* beta-molybdenum digermanide (I4/mmm), -2.4% strain applied along the [100] axis: rSCAN mean atomic volume 15 Å³ per atom; vs measured: unstrained MoGe2 (Pnma): volume = 15.65 Å³/atom (diffraction)
* TiWAl (Fmm2): HSE06 formation energy -0.2 eV per atom
* IrMo (P4/mmm): HISS N(E) within ~0.2 eV of EF 0.332 states/eV per atom, Fermi velocity averaged over the Fermi surface 10.14 10⁵ m/s
* 3R-tungsten(IV) sulfide, [1-100], [11-20] shear strain component = +3%: rev-vdW-DF2 minimum optical phonon frequency ω_min at the Γ point (imaginary modes negative) 288.3 1/cm, lattice thermal conductivity (κxx + κyy + κzz)/3 at room temperature 120.2 W/m·K, lattice contribution to the thermal conductivity normal to the c axis at room temperature 178.7 W/m·K, isotopically pure lattice thermal conductivity κ_pure at room temperature, averaged over x, y and z 160.5 W/m·K; vs measured: unstrained WS2 (P63/mmc): thermal conductivity = 53 W/(m K) (bilayer), thermal conductivity = 124 W/(m K) (in the basal plane, 295 K)
* Mo6GeSi2 (P-62m): TM N(E) within ~0.2 eV of EF 0.569 states/eV per atom
* V3Mn2Fe (P4/mmm): MACE-MPA-0 (machine-learned potential) mean atomic volume 12 Å³ per atom
* Ta2ZrWC3 (R3m), on the lattice of Ta2NbWC3: PBEsol ρph(300 K) in the ab plane 57.83 μΩ cm, phonon-induced electrical resistivity in the c direction at room temperature 57.62 μΩ cm, dimensionless electron–phonon coupling λel-ph 0.589, electron mean free path at room temperature 3.275 nm
* strontium orthogermanate (I4/mmm), (001) in-plane biaxial strain of +1%: RS-DDH calculated energy band gap 5.4 eV